At the HSE06 hybrid DFT level, tungsten disulfide (space group P6<sub>3</sub>/mmc) shows a calculated band gap E<sub>g</sub> of 1.36 eV. In the lab, it shows a band gap of 1.4 eV (2H, bulk, indirect). According to HSEsol, a (010) slab of marcasite-type ruthenium diantimonide (space group Pnnm) (film thickness 16.7 Å) (remark: doubtful: the step to a band edge, which was taken from another method's bands, may not hold here) has a calculated band gap E<sub>g</sub> of 0.27 eV. When bulk RuSb2 (orthorhombic marcasite-type, Pnnm) is measured, the band gap is 0.29 eV (single crystal, electrical resistivity). At the r2SCAN meta-GGA level, M'-yttrium tantalate (space group P2/c) shows a calculated band gap E<sub>g</sub> of 4.50 eV. As measured, it has a band gap of 5.1 eV (powder, absorption edge and luminescence excitation). At the PBE+D3 level, a (11-20) slab of InGaAlN<sub>3</sub> (space group P3m1) (film thickness 6.6 Å) shows a calculated band gap E<sub>g</sub> of 1.10 eV. According to rVV10, SnGe<sub>3</sub>SSe<sub>3</sub> (space group Pm) has a calculated band gap E<sub>g</sub> of 0.85 eV. At the GFN1-xTB (tight binding) level, a 2D form of W<sub>3</sub>Se<sub>4</sub>S<sub>2</sub> shows a calculated band gap E<sub>g</sub> of 2.08 eV. According to r2SCAN meta-GGA, the (110) surface of HfTi2N3 (space group I4/mmm) (6.5 Å film) has a calculated band gap E<sub>g</sub> of 0.00 eV. According to r2SCAN meta-GGA, Ta<sub>3</sub>Mn<sub>3</sub>Sb<sub>2</sub> (space group Pmm2) has a calculated band gap E<sub>g</sub> of 0.00 eV. According to DFT-LDA, a (001) slab of manganese (space group P4<sub>1</sub>32) (film thickness 4.4 Å) (remark: doubtful) has a calculated band gap E<sub>g</sub> of 0.00 eV. When bulk Mn (P4132) is measured, the band gap is 0 eV (a metal, no gap). At the r²SCAN+D3(BJ) level, a (100) slab of magnesium metasilicate (space group C2/m) (film thickness 20.7 Å) shows a calculated band gap E<sub>g</sub> of 3.99 eV. Measurements on bulk MgSiO3 (enstatite, Pbca) find a band gap of 8.8 eV (300 K, normal-incidence specular reflectance). According to HSEsol, Bi<sub>2</sub>Sb<sub>2</sub>Se<sub>3</sub>Te<sub>3</sub> (space group Pm) has a calculated band gap E<sub>g</sub> of 0.55 eV. At the DFT (PBEsol) level, a (100) slab of Re<sub>2</sub>SiGe (space group P2<sub>1</sub>) (film thickness 9.7 Å) shows a calculated band gap E<sub>g</sub> of 0.00 eV. According to HSE06 hybrid DFT, a sheet of InAlS3 (space group Cm) (2 layers) has a calculated band gap E<sub>g</sub> of 1.96 eV. At the HSE06 hybrid DFT level, GeSi<sub>3</sub> (space group P2/m) shows a calculated band gap E<sub>g</sub> of 0.81 eV. At the DFT (PBEsol) level, the (110) surface of CoNi2Si6 (space group Immm) (6.2 Å film) shows a calculated band gap E<sub>g</sub> of 0.00 eV. At the DFT (PBEsol) level, a (010) surface slab of ScInN<sub>2</sub> (ca. 9 Å thick, outermost scandium exchanged for gallium) shows a calculated band gap E<sub>g</sub> of 0.27 eV. According to rev-vdW-DF2, a (110) slab of YPbPS (space group P4/mmm) (film thickness 8.7 Å) (remark: doubtful: the gap is so narrow that the bands may be crossed or inverted) has a calculated band gap E<sub>g</sub> of 0.03 eV. At the HSE06 hybrid DFT level, a (11-20) slab of bismuth antimonide (space group R3m) (film thickness 6.7 Å) (remark: doubtful: the step to a band edge, which was taken from another method's bands, may not hold here) shows a calculated band gap E<sub>g</sub> of 0.49 eV. According to revTPSS, the (100) surface of YSc2InN4 (space group I-4m2) (9.3 Å film) has a calculated band gap E<sub>g</sub> of 1.11 eV. According to DFT (PBEsol), MgCd<sub>3</sub>Te<sub>4</sub> (space group R3m) has a calculated band gap E<sub>g</sub> of 0.93 eV. At the DFT (PBEsol) level, a (100) slab of TiAl3-type VPd<sub>3</sub> (film thickness 3.8 Å) shows a calculated band gap E<sub>g</sub> of 0.00 eV. According to DFT (PBE), trigonal Te (space group P3121) has a calculated band gap E<sub>g</sub> of 0.18 eV. As measured, it has a band gap of 0.34 eV (300 K). At the DFT (PBE) level, the (100) surface of Co2Cu (space group C2/m) (9.0 Å film) shows a calculated band gap E<sub>g</sub> of 0.00 eV. At the HSE06 hybrid DFT level, a (11-20) slab of PbCdSeTe (space group R3m) (film thickness 4.3 Å) shows a calculated band gap E<sub>g</sub> of 2.40 eV.